Simulation summary

| formula | space group | case | method | remark | result | experiment |
|---|---|---|---|---|---|---|
| Al5N3P2 | #160 | - | rev-vdW-DF2 | - | density of states within about 0.2 eV of the Fermi energy 0.080 states/eV per atom | - |
| WMoRuPt | #47 | at the lattice parameters of NbMoRuPt | HSE06 | - | calculated VBM–CBM gap 0.0 eV | - |
| InGa2Al3P6 | #156 | - | HSE06 | - | lowest optical phonon frequency at Γ (imaginary shown as negative) 45.40 cm^-1 | - |
| BaCd4La | #216 | at the lattice parameters of BaMg4La | GGA-PBEsol | - | electron-phonon coupling strength λ 0.732; electron mean free path λ (300 K) 2.926 nm | - |
| In3GaAlN5 | R3m | - | r²SCAN | without LO-TO splitting | highest optical phonon frequency at Γ 779 cm^-1 | - |
| TaNbCo10 | #12 | - | GGA-PBEsol | - | incompressibility 242 GPa | - |
| CaMgLaAg | F-43m | - | OFR2 | - | volume per atom 28 Å³ per atom | - |
| cubic dicalcium germanide | - | ε_biax = -1.5% in the (001) plane | HSE06 | - | calculated smallest valence-to-conduction band gap at the same k-point 0.967 eV | - |
| In2Al4N3As3 | P3m1 | - | r²SCAN | - | density of states within about 0.4 eV of the Fermi energy 0.051 states/eV per atom | - |
| K2WO2F4 | C2/m | - | GGA-PBEsol | doubtful | directional harmonic mean hole mass ⟨1/mh*⟩⁻¹ 5.946 m_0 | - |
| SnSi5C6 | #156 | - | PET-OMat-S (machine-learned potential) | - | elastic stiffness c44 135.2 GPa; νH 0.169; Vickers hardness HV from an empirical formula 23.49 GPa; polycrystalline longitudinal elastic wave velocity vl 9.863 km s⁻¹; transverse elastic wave velocity in the polycrystal 6.224 km s⁻¹; Debye characteristic temperature from elastic data 905.7 K | - |
| CaBi2ZrO6 | #148 | - | LDA | - | volume per atom 15 Å³ per atom | - |
| MgO (magnesia) | #156 | - | PET-OMat-S (machine-learned potential) | without LO-TO splitting | highest optical phonon frequency at Γ 649 cm^-1 | MgO (rocksalt, Fm-3m): highest zone-centre phonon = 396.5 cm⁻¹ (single crystal, 295 K, infrared reflectance) |
| Ta3NbAl4 | #6 | - | HSE06 | - | calculated VBM–CBM gap 0.0 eV | - |
| RuCu4Al3 | #156 | - | MACE-MPA-0 (machine-learned potential) | - | lowest optical phonon frequency at Γ (imaginary shown as negative) 44.78 cm^-1 | - |
| HfTi2S3Se2Te | Cm | - | optB88-vdW | doubtful: it includes the strain energy of another functional's geometry | E_f -1.4 eV atom⁻¹ | - |
| Ca2ThS4 | #65 | -1.5% axial strain in the [001] direction | r²SCAN | - | longest Th–neighbour distance in the first coordination sphere 2.786 Å; average transverse strain 0.407 % | - |
| LaFe2In2B | P4/mmm | - | SOGGA | - | E_f -0.2 eV atom⁻¹ | - |
| In2CuO4 | #139 | - | HSE06 | - | volume per atom 11 Å³ per atom | - |
| Cs2NaAlF6 | #225 | - | PET-MAD-S 1.6 (machine-learned potential) | - | volume per atom 16 Å³ per atom | Cs2NaAlF6 (R-3m): volume = 16.42 Å³/atom (diffraction) |
| Ba2Au3 | #166 | - | BEEF-vdW | - | E_f -0.8 eV atom⁻¹ | - |
| MgYAu2 | #225 | - | LDA | - | volume per atom 19 Å³ per atom | - |
| Zr2TiGa | #123 | at the lattice parameters of Zr2TiSn | GGA-PBEsol | - | density of states within about 0.2 eV of the Fermi energy 1.106 states/eV per atom; directionally averaged bare plasma frequency 3.588 eV; Drude ħω_p (ab-plane component) 3.811 eV; free-carrier plasma energy in the c direction 3.092 eV; (ρλ)_avg over directions 12.38 10⁻¹⁶ Ω m²; ab-plane ρ × λ 10.86 10⁻¹⁶ Ω m² | - |
| HfSeTe | #156 | +3.6% uniaxial deformation along [11-20], cell otherwise fixed | r2SCAN+rVV10 | - | density of states within about 0.2 eV of the Fermi energy 0.161 states/eV per atom | - |